DFT results

1. Ti2AgCu (space group P4mm), +1.5% biaxial strain in the (001) plane, other dimensions held: EAM (force field) (remark: doubtful: it relaxed to a cell whose proportions differ from the given one's by over 8%) energy relative to the unstrained cell 4.346 meV/atom, mean in-plane stress, positive in tension 2.777 GPa
2. tetragonal Sc2V2CoCu (space group P4/mmm, No. 123): PET-OMat-S (machine-learned potential) bulk modulus 105 GPa
3. tetragonal WMoCo6 (space group P4/mmm, No. 123): GGA-PBEsol density 11.73 g/cm³, mean distance to the nearest neighbour 2.507 Å, lattice constant a 5.024 Å, lattice constant c 3.551 Å, mean distance from the W site to its 12 nearest neighbours 2.515 Å
4. Ge2SiC (space group Pmm2), at 2.5 GPa: GGA-PBE density of states within about 0.4 eV of the Fermi level 0.130 states/eV per atom
5. orthorhombic Fe2CoNi (space group Pmma, No. 51), +3% biaxial (010) strain at constant perpendicular cell length: SevenNet-l3i5 (machine-learned potential) energy relative to the unstrained cell 31.83 meV/atom, mean in-plane stress, positive in tension 14.49 GPa
6. rhombohedral Sb (space group R-3m, No. 166): PBE+D3(BJ) density 7.050 g/cm³, mean distance to the nearest neighbour 3.061 Å, lattice constant a 4.322 Å, lattice constant c 5.320 Å, shortest distance from Sb to another atom 3.061 Å [measured: Sb (metallic, hexagonal, R-3m): density 6.684 g/cm³]
7. orthorhombic SrAl3Ga (space group F222, No. 22): PBE+D3 volume 22.0 Å³ per atom
8. hexagonal ZrReSe4 (space group P-6m2, No. 187): PBE+D3(BJ) density of states within about 0.2 eV of the Fermi level 0.621 states/eV per atom
9. ferroelectric LiNbO3 (space group R3c), started as Cc: SevenNet-l3i5 (machine-learned potential) volume 11.1 Å³ per atom [measured: volume 10.61 Å³/atom (293 K, diffraction)]
10. trigonal ScGe2BiSe5 (space group P3m1, No. 156), +1% equibiaxial strain in (0001): LDA theoretical band gap 0.00 eV
11. Al4N3Sb (space group P3m1), at 2 GPa: GGA-PBEsol volume 13.8 Å³ per atom
12. MgCdS2 (space group R3m), +2% biaxial strain in the (0001) plane, other dimensions held: HSE06@PBE theoretical band gap 2.78 eV
13. orthorhombic WMo3Ru12 (space group Pmm2, No. 25), ε_[001] = -2%, uniaxial: PET-OMat-S (machine-learned potential) volume 14.1 Å³ per atom
14. orthorhombic GeSc2SeTe3 (space group Imm2, No. 44), -1.5% equibiaxial strain in (100): GGA-PBEsol energy relative to the unstrained cell 6.058 meV/atom, mean in-plane stress, positive in tension -2.415 GPa
15. orthorhombic Ta2NbSi6 (space group C222, No. 21), -1.5% equibiaxial strain in (001): SCAN (remark: doubtful: it includes the strain energy of another functional's geometry) energy relative to the unstrained cell 1.567 meV/atom
16. L12 MnNi3 (space group Pm-3m): SevenNet-0 (machine-learned potential) lowest optical phonon at the zone centre (negative if imaginary) 191.3 cm⁻¹
17. orthorhombic Li2PdO2 (space group Immm, No. 71): rSCAN volume 10.2 Å³ per atom [measured: volume 10.41 Å³/atom (diffraction)]
18. trigonal TaMoS3Se (space group P3m1, No. 156): PBE+D3(BJ) volume 18.7 Å³ per atom
19. tetragonal PtCoNiAl (space group P4mm, No. 99), at the lattice parameters of TiCoNiAl: PW91 net magnetic moment 0.37 μB per atom
20. monoclinic Zn2CdGa2GeO8 (space group Cm, No. 8): HSE06@PBE theoretical band gap 2.25 eV
21. Cs2Se3 (space group Cmc21): MACE-MPA-0 (machine-learned potential) (remark: doubtful: it relaxed to a cell whose proportions differ from the given one's by over 8%) volume 41.5 Å³ per atom [measured: volume 37.86 Å³/atom (diffraction)]
22. InGaAl2Se6 (space group R3), -1.2% biaxial strain in the (0001) plane: GGA-PBE strain normal to the (0001) plane 0.850 %
23. hexagonal LaCl3 (space group P63/m), at 8 GPa: r²SCAN volume 22.8 Å³ per atom
24. Sn3GeO8 (space group Pmmm), -1.5% biaxial strain in the (001) plane, other dimensions held: PET-OMat-S (machine-learned potential) energy relative to the unstrained cell 9.204 meV/atom, mean in-plane stress, positive in tension -8.520 GPa
25. Zr2AlN MAX phase, +2% equibiaxial strain in (0001): revPBE theoretical band gap 0.00 eV
26. trigonal Pb4Ge3Sn (space group P3m1, No. 156): BLYP density of states within about 0.2 eV of the Fermi level 0.360 states/eV per atom
27. ScB7N8 (space group Cm): PBE+D3(BJ) volume 9.4 Å³ per atom
28. rhombohedral Li2TaNbO6 (space group R-3, No. 148), -1.5% equibiaxial strain in (0001): GGA-PBEsol theoretical band gap 2.76 eV
29. HfSn2SSe5, isolated sheet: HSE06@PBE theoretical band gap 1.00 eV
30. orthorhombic Ni2AuAg (space group Pmm2, No. 25): MACE-MPA-0 (machine-learned potential) volume 14.7 Å³ per atom
31. orthorhombic Pt2SiGe (space group Pmc21, No. 26): GGA-PBEsol volume 15.6 Å³ per atom
32. tetragonal K3TaO8 (space group I-42m, No. 121): r²SCAN (remark: doubtful) hole mass (harmonic mean over directions) 3.913 m_e